Calculated properties

- ZrCo6Ge3Si3 (space group No. 187), pressurized to 1.5 GPa: PET-OMAD-S (machine-learned potential) atomic volume 12.2 Å3/atom
- InGa3Al2N6 (space group Cm), +2% biaxial strain in the (001) plane: HSE06@PBE calculated bandgap energy 2.76 eV
- AgVSe2 (space group No. 166): PBEsol (remark: not the ground state) net spin moment 0.50 μB per atom
- HfCoNiSi2 (space group No. 119), +1.2% [001]/[110] shear strain: PBE calculated bandgap energy 0.00 eV
- frankdicksonite (BaF2): HSE06+SOC calculated bandgap energy 8.58 eV; vs experiment: band gap = 10.5 eV
- Hf2TiVN4 (space group No. 10), -2.4% isotropic strain within the (001) plane: HSEsol calculated bandgap energy 0.00 eV
- Zn3P2 (space group No. 224): LDA (remark: doubtful: it includes the strain energy of another functional's geometry) E_form 0.02 eV atom⁻¹; vs experiment: Zn3P2 (P42/nmc): formation enthalpy = -38 kcal/mol, or -0.33 eV/atom (298 K)
- Ba2ScTaO6 (space group Amm2), +1% uniaxial strain along [010]: r²SCAN calculated bandgap energy 2.01 eV; vs experiment: unstrained Ba2ScTaO6 (Fm-3m): band gap = 4.66 eV (powder, diffuse reflectance)
- NaLaZr2O6 (space group No. 8): LDA (remark: doubtful) CBM effective mass 0.75 m0
- NiSb2O6 (space group No. 162), in the unit cell of NiAs2O6: PBEsol VRH shear modulus G 94.69 GPa, Young's modulus (Voigt–Reuss–Hill average) 257.8 GPa, elastic stiffness c11 501.0 GPa, elastic stiffness c12 337.8 GPa, elastic stiffness c13 226.7 GPa, elastic stiffness c33 334.9 GPa
- RhCo (space group No. 156), P3m1 ordering, 12% unlike pairs: WC (remark: doubtful: it includes the strain energy of another functional's geometry) configurational energy (P63/mmc ordering taken as zero) -1.943 meV/atom
- ZrPt2NiSi4 (space group No. 6), +1.2% [001] uniaxial strain: PBE atomic volume 15.8 Å3/atom
- Fe2SbTe (space group No. 187): LDA calculated bandgap energy 0.00 eV
- ordered Zr0.5Ti0.5Ir2 (space group No. 216): PET-OMAD-S (machine-learned potential) E_form -0.52 eV atom⁻¹
- B1 AgCl: GW (G₀W₀@PBE) calculated bandgap energy 2.43 eV; vs experiment: band gap = 3.2 eV (rock-salt, 300 K, indirect)
- ordered W0.5Mo0.5S2 (space group No. 160), +1.5% [1-100] uniaxial strain: PBE+D3(BJ) atomic volume 17.4 Å3/atom
- As2PI (space group No. 156): LDA calculated bandgap energy 0.00 eV
- GaNbO4 (space group No. 65), +1.5% isotropic strain within the (001) plane: HSE06@PBE calculated bandgap energy 3.44 eV
- AgMnO2 (space group No. 194): PBE (remark: not the ground state) N(E) within ~0.4 eV of E_F 0.449 states/eV per atom, near-E_F spin polarization 74.20 %, largest on-site spin moment 3.688 Bohr magnetons
- hexagonal La2O2S, +2.4% isotropic strain within the (11-20) plane: PBEsol lattice parameter a 4.068 Å, c 7.037 Å, volumetric mass density 5.758 g cm⁻³, average nearest-neighbor distance 2.526 Å, shortest bond length from S to its first coordination sphere 3.032 Å, distance from S to its farthest first-shell neighbor 3.094 Å; vs experiment: unstrained La2O2S (P-3m1): density = 5.77 g/cm³; unstrained La2O2S (hexagonal, P-3m1): a = 4.051, c = 6.943 Å
- YNbC2 (space group No. 166): MACE-MPA-0 (machine-learned potential) lowest Γ-point phonon frequency excluding acoustic modes (imaginary reported as negative) 131.4 cm-1
- B1 MgSe: GW (G₀W₀@PBE) calculated minimum direct energy gap 3.912 eV; vs experiment: MgSe (zincblende, F-43m): band gap = 4.0 eV
- ordered Mg0.5Zn0.5Se0.5Te0.5 (space group No. 25), +1.5% isotropic strain within the (001) plane: r²SCAN lowest Γ-point phonon frequency excluding acoustic modes (imaginary reported as negative) 64.10 cm-1
- TiCo (space group No. 187): PBEsol N(E) within ~0.2 eV of E_F 1.359 states/eV per atom, Fermi-surface average of v_F 2.234 10⁵ m/s
- ordered Cd0.5Hg0.5Se (space group No. 31): PBE lattice parameter a 4.405 Å, unit-cell parameter b 7.621 Å, c 7.207 Å, volumetric mass density 6.464 g cm⁻³, average nearest-neighbor distance 2.692 Å
- MnVPAs (space group No. 156): MACE-MPA-0 (machine-learned potential) lowest Γ-point phonon frequency excluding acoustic modes (imaginary reported as negative) 200.8 cm-1
- BeO (space group F-43m), +1.6% biaxial strain in the (111) plane, other dimensions held: WC calculated minimum direct energy gap 7.031 eV; vs experiment: unstrained BeO (wurtzite, P63mc): band gap = 10.5 eV (approximate value)
- rock-salt TiC: r²SCAN (remark: without LO-TO splitting) ω_max(Γ) 516 cm-1
- ZnSiO3 (space group R32): LDA (remark: without LO-TO splitting) ω_max(Γ) 816 cm-1
- BaPbNb2O6 (space group P4mm): CHGNet 0.3.0 (machine-learned potential) atomic volume 14.2 Å3/atom
- ordered ScTa0.5Nb0.5O4 (space group No. 3), +1.2% [100] uniaxial strain: PBEsol atomic volume 11.6 Å3/atom
- alpha-Sn: rev-vdW-DF2 compression modulus 33 GPa; vs experiment: bulk modulus = 42.5 GPa (semiconducting form)